Calculated properties

| crystal | space group | system | method | remark | result | measured |
|---|---|---|---|---|---|---|
| Ir₂Si₃ | P6₃/mmc | - | r2SCAN+rVV10 | - | mean atomic volume 15.1 Å³/atom | - |
| HfIrBi | F-43m | on the lattice of HfCoBi | B3PW91 | - | calculated minimum direct energy gap 1.644 eV | - |
| MgGeS₃ | R-3 | - | revTPSS | - | average electron effective mass 0.51 mₑ | - |
| 3R-GaSe | - | - | LDA+SOC | - | calculated E_gap 0.71 eV | band gap 2.1 eV (Photoluminescence) |
| LiZrMg₂ | P4/mmm | - | PBEsol | - | formation energy from the elements 0.01 eV atom⁻¹ | - |
| Ca₂RbO₆At | R-3 | - | PBEsol | doubtful | hole effective mass (harmonic mean over directions) 3.185 mₑ | - |
| AlZnPdRh | P4mm | at 3 GPa | r2SCAN | - | unit-cell edge length a 3.006 angstrom; c-axis lattice parameter 5.925 angstrom; mass per unit volume 9.360 g/cm^3; ⟨dNN⟩ 2.569 angstrom; minimum first-shell distance around Zn 2.597 angstrom; longest Zn bond length in the first coordination shell 3.053 angstrom | - |
| In2S | Cmcm | -4.5% biaxial strain in the (001) plane | PBEsol | - | mean atomic volume 22.0 Å³/atom | - |
| Mg₄Sb₂O | I4/mmm | - | r2SCAN | - | mean atomic volume 19.2 Å³/atom | - |
| VPtS3Te | P3m1 | - | LDA | - | density of states within about 0.2 eV of the Fermi energy 0.499 states/eV per atom; spin polarisation in the vicinity of the Fermi level 28.42 %; maximum local spin moment 0.933 Bohr magnetons | - |
| Al₂B₃P₅ | Imm2 | - | HSE06 | - | calculated E_gap 0.88 eV | - |
| Ge5SSeTe3 | Cm | +2% biaxial strain in the (001) plane | r2SCAN-L | - | E(ε) − E(0) 5.948 meV/atom; average of the two in-plane principal stresses (tension taken as positive) 1.013 GPa | - |
| VMoC | P2₁/m | - | HSE06 | without LO-TO splitting | highest phonon wavenumber at q = 0 (without LO–TO splitting) 736 1/cm | - |
| Au₂CaGe₂ | I4/mmm | - | PET-OMat-S (machine-learned potential) | - | mean atomic volume 21.2 Å³/atom | volume 20.08 Å³/atom (diffraction) |
| HfZrIn | P4/nmm | -1.2% biaxial strain in the (110) plane | r2SCAN | - | mean atomic volume 22.7 Å³/atom | - |
| chalcopyrite CdGeP₂ | - | +1% biaxial strain in the (001) plane, other dimensions held | PBEsol | without LO-TO splitting | highest phonon wavenumber at q = 0 (without LO–TO splitting) 367 1/cm | - |
| ScGe₂SbSeS₄ | Cm | - | mTASK | - | calculated minimum direct energy gap 1.210 eV | - |
| RhReZr₂ | P4/mmm | - | PBEsol+DMFT | - | largest persistent d-electron local moment in the paramagnet 0.000 Bohr magnetons; highest instantaneous on-site magnetic moment of the d electrons 1.211 Bohr magnetons; m*/m_band 1.036 | - |
| Sc3Au2Zn3 | P-62m | - | PET-OMAD-S (machine-learned potential) | - | incompressibility 91 GPa | - |
| NiAuFe | I4mm | - | PBEsol+SOC | - | magnetic moment per atom 1.11 Bohr magnetons per atom | - |
| In₂Sc₂C | R-3m | - | optPBE-vdW | - | formation energy from the elements -0.50 eV atom⁻¹ | - |
| La₄Ba₃O₉ | R3 | - | MACE-MPA-0 (machine-learned potential) | - | G_VRH 29.91 GPa; VRH-averaged elastic modulus E 80.29 GPa; elastic modulus C11 137.8 GPa; elastic modulus C12 74.71 GPa; elastic modulus C13 47.42 GPa; elastic modulus C33 148.7 GPa | - |
| ZnAuYLa | P4mm | - | N12 | - | elastic modulus C13 50.12 GPa; elastic modulus C33 97.37 GPa; elastic modulus C44 34.33 GPa; Voigt-Reuss-Hill Poisson ratio ν_VRH 0.297; longitudinal acoustic velocity (polycrystalline average) 3.559 km s⁻¹; polycrystalline transverse sound velocity 1.912 km s⁻¹ | - |
| Sn2PtS4Se2 | C2/m | +1% biaxial strain in the (100) plane | evGW@r2SCAN | - | calculated minimum direct energy gap 2.102 eV | - |
| B4N2PAs | P3m1 | at 6 GPa | r2SCAN | without LO-TO splitting | highest phonon wavenumber at q = 0 (without LO–TO splitting) 1016 1/cm | - |
| Ru₂O₅ | C2/m | - | PBEsol | - | density of states within about 0.2 eV of the Fermi energy 0.391 states/eV per atom; G_VRH 52.95 GPa; VRH-averaged elastic modulus E 140.2 GPa; Voigt-Reuss-Hill Poisson ratio ν_VRH 0.324; longitudinal acoustic velocity (polycrystalline average) 6.175 km s⁻¹; polycrystalline transverse sound velocity 3.153 km s⁻¹ | - |
| W₂MoTa | Fm-3m | on the lattice of TaNbW2 | HSE06 | - | density of states within about 0.2 eV of the Fermi energy 0.316 states/eV per atom | - |
| GaYTe₃ | Cmc2₁ | - | r2SCAN+D3(BJ) | - | mean atomic volume 34.0 Å³/atom | - |
| TiSr₂O₄ | Pbam | - | r2SCAN+rVV10 | - | average electron effective mass 1.73 mₑ | - |
| YLaK₂O₄ | P2/m | +3.38% shear strain between [010] and [001] | r2SCAN | - | calculated E_gap 4.04 eV | - |
| GaCoF₆ | R-3 | - | PBEsol | - | formation energy from the elements -2.14 eV atom⁻¹ | - |
| Li₆NBr₃ | P-3m1 | - | HSE06+BSE | - | EB of the lowest-lying direct exciton 0.507 eV; E_opt (first bright exciton) 2.684 eV; index of refraction n at a wavelength of 589 nm accounting for electron-hole attraction 2.186 | - |